DFT results

* Co$_{6}$LiP$_{4}$ in P$\bar{6}$m2: r²SCAN ρ 6.68 g/cm3, energy relative to competing phases -16 meV per atom, atomisation energy per atom 4.51 eV atom⁻¹, electronic density of states at the Fermi level N(E$_{F}$) 0.34 per eV per atom
* Hf2W3Tc2Zn in P4/mmm, compare: mixture: GGA-PBEsol PBEsol band gap 0.00 eV
* SnGe in Pmma: r²SCAN compression modulus 53 GPa
* FeKO$_{2}$ in Pnnm: r2SCAN+U V/N 21.9 Å³ per atom; vs measured: FeKO2 (Pbca): volume = 15.55 Å³/atom (diffraction)
* Cr3ReO8 in P-3m1: HSE06 formation enthalpy -1.88 eV atom⁻¹
* Cu$_{2}$Co$_{3}$Y in P6/mmm, double counting: fixed, bands: r2scan, kelvin: 600: r2SCAN+DMFT at 600 K with a fixed double counting, paramagnetic paramagnetic DMFT band gap 0.0 eV, largest screened local moment along one axis from paramagnetic DMFT 0.72 μB, max. local √⟨m_z²⟩ (DMFT) 1.53 μB
* Hg$_{2}$OS in P1: r2SCAN+rVV10 ρ 9.11 g/cm3, energy relative to competing phases 15 meV per atom, atomisation energy per atom 2.40 eV atom⁻¹, electronic density of states at the Fermi level N(E$_{F}$) 0.07 per eV per atom
* LaO$_{2}$ in Cmcm: HSE06 computed band gap 0.52 eV
* FeLiN in Pmn2$_{1}$: LDA modulus of elasticity in shear 81 GPa, Young's modulus 198 GPa
* AlFeO$_{3}$ in C2/m: r2SCAN+U maximum magnetic moment on an individual atom 3.85 μB, volume magnetization μ$_{0M}$ 0.00 T, min(E$_{non}$-FM) − E$_{FM}$ -212.3 meV per magnetic atom; vs measured: AlFeO3 (orthorhombic, Pna21): saturation moment per atom = 0.08 μB (powder, approximate, spontaneous magnetization per Fe)
* Al$_{3}$Zr$_{5}$C$_{2}$ in P6$_{3}$/mmc: r²SCAN formation enthalpy -0.62 eV atom⁻¹
* Ta3Cr2Be12C10 in P4/mmm: r²SCAN net spin moment 0.00 μB per atom
* PtNiS$_{2}$ in Pmc2$_{1}$: r2SCAN+rVV10 net spin moment 0.00 μB per atom
* Al$_{3}$Co$_{4}$Mn in Im$\bar{3}$m: r²SCAN formation enthalpy -0.42 eV atom⁻¹
* OsYTl$_{2}$O$_{7}$ in Cmmm: r²SCAN ρ 9.19 g/cm3, energy relative to competing phases 21 meV per atom, atomisation energy per atom 4.93 eV atom⁻¹
* Fe$_{2}$HfLa in P2$_{1}$/m: r²SCAN (remark: the magnetic order is undecided) maximum magnetic moment on an individual atom 2.58 μB, volume magnetization μ$_{0M}$ 0.00 T, absolute DOS spin polarization at E$_{F}$ 0.00 %, min(E$_{non}$-FM) − E$_{FM}$ -3 meV per magnetic atom
* Nb$_{2}$Ti$_{3}$Sb in P$\bar{3}$c1: r²SCAN net spin moment 0.21 μB per atom
* BeNiMn$_{6}$Nb$_{4}$ in P$\bar{3}$m1, (01$\bar{1}$3)-oriented surface, spin-restricted: GGA-PBEsol work function φ 4.38 eV
* AlSiSe in R$\bar{3}$m: r2SCAN+rVV10 formation enthalpy -0.57 eV atom⁻¹
* Bi$_{3}$Mg$_{5}$Ca in P6$_{3}$/mmc: r²SCAN net spin moment 0.00 μB per atom
* SrCdGa4O8 in Imm2: r²SCAN ρ 5.43 g/cm3, energy relative to competing phases 36 meV per atom, atomisation energy per atom 4.76 eV atom⁻¹
* Sn$_{4}$Fe$_{3}$V$_{3}$ in Cm: r²SCAN V/N 17.4 Å³ per atom
* ScPdTe$_{3}$ in Cmcm: r2SCAN+rVV10 ρ 6.18 g/cm3, energy relative to competing phases 151 meV per atom, atomisation energy per atom 3.98 eV atom⁻¹, electronic density of states at the Fermi level N(E$_{F}$) 0.42 per eV per atom
* MgCa$_{2}$O$_{3}$ in Pmn2$_{1}$: r²SCAN ρ 3.22 g/cm3, energy relative to competing phases 59 meV per atom, atomisation energy per atom 5.48 eV atom⁻¹
* MgTi2O5 in C2/m: r²SCAN ρ 3.85 g/cm3, atomisation energy per atom 6.32 eV atom⁻¹; vs measured: MgTi2O5 (Cmcm): density = 3.58 g/cm³
* Sr$_{2}$SbF in Cmce: r²SCAN V/N 30.3 Å³ per atom
* SiTe2 in I-42d: r2SCAN+rVV10 computed band gap 1.17 eV
* CrGeTe$_{3}$ in R$\bar{3}$: r2SCAN+rVV10 computed band gap 0.59 eV; vs measured: band gap = 0.6 eV (indirect, approximate)
* K4Fe3GaO8 in Cc: PBE0 net spin moment 0.00 μB per atom
* ScSr$_{2}$O$_{3}$ in I4mm: r²SCAN computed band gap 0.00 eV
* TcNiLa$_{2}$O$_{6}$ in P2$_{1}$/c, double counting: following, bands: r2scan, kelvin: 600: r2SCAN+DMFT at 600 K, paramagnetic paramagnetic DMFT band gap 1.2 eV, DMFT local moment m$_{loc}$ on long timescales 2.61 μB, DMFT instantaneous local magnetic moment 2.84 μB
* GaAgAu$_{2}$ in Pmma: GGA-PBEsol ρ 13.92 g/cm3, electronic density of states at the Fermi level N(E$_{F}$) 0.27 per eV per atom